Crystal & Symmetry & Method & Magnetization M [μ_B/atom] & observed \\
\hline
GePuTe$_{4}$Tl$_{2}$ & No. 10 & r2SCAN+rVV10 & 0.00 & - \\
Hf$_{2}$MgMn & No. 123 & r²SCAN & 0.00 & - \\
LaCr3Ti4O12 & Im-3 & r2SCAN+U & 0.65 & - \\
PdV4Te8 & R-3m & r2SCAN+rVV10 & 0.11 & - \\
Ti3Rh & Immm & r²SCAN & 0.00 & - \\
Cl$_{6}$InKNb & No. 163 & r2SCAN+rVV10 & 0.11 & - \\
weberite-type Ag$_{2}$CrF$_{7}$Ni & - & r2SCAN+U & 0.09 & - \\
AuNTi$_{3}$ & No. 221 & r²SCAN & 0.23 & - \\
RbMnAs2O7 & P-1 & r2SCAN+U & 0.00 & - \\
Cl$_{6}$RbTlU & No. 163 & r2SCAN+U & 0.22 & - \\
FeNi$_{2}$ & No. 8 & r²SCAN & 1.43 & FeNi2 (alloy, Fm-3m): saturation moment per atom 1.444 μB (2 K, SQUID) \\
GaNi$_{2}$S$_{3}$ & No. 9 & r²SCAN & 0.00 & - \\
BaBe2VF8 & R-3 & r2SCAN+U & 0.25 & - \\
Ag5SeO6 & C2/m & r²SCAN & 0.00 & - \\
Ag2PdCr2O6 & C2/m & r2SCAN+U & 0.00 & - \\
Li$_{3}$Se$_{6}$UY$_{2}$ & No. 12 & r²SCAN & 0.25 & - \\